Simulation summary

| formula | symmetry | system | measured | theory | remark | result |
|---|---|---|---|---|---|---|
| Ga6P5As | R3 | - | - | GFN1-xTB (tight binding) | - | C44 30.76 GPa |
| Ta2NbN3 | P-6 | - | - | SevenNet-0 (machine-learned potential) | - | lowest zone-center optical phonon frequency (negative if imaginary) 94.86 cm^-1 |
| GeSiO4 | F-43m | - | - | HSE06 | - | computed VBM–CBM gap 5.9 eV |
| Cd2Zn2S3Se | P3m1 | biaxially strained by -1.5% in the (0001) plane | - | PBEsol | - | lowest zone-center optical phonon frequency (negative if imaginary) 26.97 cm^-1 |
| trigonal Se | P3221 | +3% uniaxial strain along [11-20], other dimensions held | unstrained Se (P3221): smallest direct gap = 1.95 eV (at an unstated temperature) | HSE06@PBE | - | computed lowest direct band-gap energy E_dir 1.133 eV |
| GeSSe | P3m1 | - | - | LDA | - | cell volume per atom 20 Å^3/atom |
| La3Sn | Pm-3m | - | - | PBEsol | - | average DOS within approximately ±0.2 eV of the Fermi level 1.341 states/eV per atom; mean Fermi velocity ⟨vF⟩ 3.292 10⁵ m/s |
| Al2SiO5 | Cmcm | - | Al2SiO5 (Pnma): band gap = 9.1 eV (single crystal, XPS valence edge plus core-level electron energy loss onset) | HSE06@PBE | - | computed VBM–CBM gap 7.3 eV |
| Be3Ga | P-6m2 | - | - | LDA+SOC | - | average DOS within approximately ±0.2 eV of the Fermi level 0.201 states/eV per atom |
| FeCoZnSi | F-43m | at 3 GPa | - | PET-OMat-S (machine-learned potential) | - | cell volume per atom 12 Å^3/atom |
| cementite-type Pd3P | - | [010] axis strained uniaxially by -1.6% | - | r2SCAN | - | distance from Pd to its farthest first-shell neighbor 2.553 Å; average strain perpendicular to the loading direction 0.575 % |
| ZnSiO3 (zinc metasilicate) | Ibam | biaxially strained by -2% in the (100) plane | - | PBE0@PBE | - | computed VBM–CBM gap 6.4 eV |
| Ba2Hf2N3F3 | P-4m2 | - | - | PBEsol | doubtful | reciprocal of the direction-averaged inverse hole effective mass 0.978 m_0 |
| Sn3Ge3N8 | Pm | - | - | PBEsol | - | a 8.157 Å; unit-cell edge length b 3.254 Å; lattice parameter c 8.321 Å; density 5.789 g/cm³; avg. NN distance rNN 1.910 Å; ∠(a, c) of the conventional cell 117.0 degrees |
| In2TeSe | P4/mmm | - | - | LDA | - | lowest zone-center optical phonon frequency (negative if imaginary) -40.87 cm^-1 |
| Ga3AlSb4 | Cm | biaxially strained by +1.2% in the (001) plane | - | PBEsol+D3(BJ) | - | computed lowest direct band-gap energy E_dir 0.233 eV |
| In4P2BiSb | Cm | - | - | PBEsol | - | average DOS within approximately ±0.2 eV of the Fermi level 0.091 states/eV per atom |
| NaLaHfSnO6 | I-4 | uniaxial ε_[110] = +1.6%, ε⊥ = 0 | - | r2SCAN | doubtful | reciprocal of the direction-averaged inverse hole effective mass 1.827 m_0 |
| SnGe3O8 | Cmmm | +2.4% uniaxial strain along [010] | - | PBE+D3 | - | reciprocal of the direction-averaged inverse hole effective mass 1.418 m_0 |
| nickeline (NiAs) | P63/mmc | +0.75% uniaxial strain along [11-20] | unstrained NiAs (niccolite, P63/mmc): band gap = 0 eV (metallic, no gap) | PBE | - | computed VBM–CBM gap 0.0 eV |
| In3AsSb2 | Imm2 | - | - | PBE+D3 | doubtful: it includes the strain energy of another functional's geometry | formation energy per atom -0.1 eV atom⁻¹ |
| cubic perovskite YRh3B | - | biaxially strained by +1.5% in the (110) plane | - | r2SCAN | - | density 9.137 g/cm³; avg. NN distance rNN 2.263 Å; shortest B–neighbor distance in the first coordination shell 2.092 Å; distance from B to its farthest first-shell neighbor 2.121 Å; (110) out-of-plane strain -1.243 % |
| half-Heusler LuNiBi | F-43m | - | - | PBEsol | doubtful: the gap is so narrow that the bands may be crossed or inverted | computed lowest direct band-gap energy E_dir 0.373 eV |
| LiGaSe2 (lithium selenogallate) | Ibam | - | - | MACE-MPA-0 (machine-learned potential) | without LO-TO splitting | ω_max(Γ) 314 cm^-1 |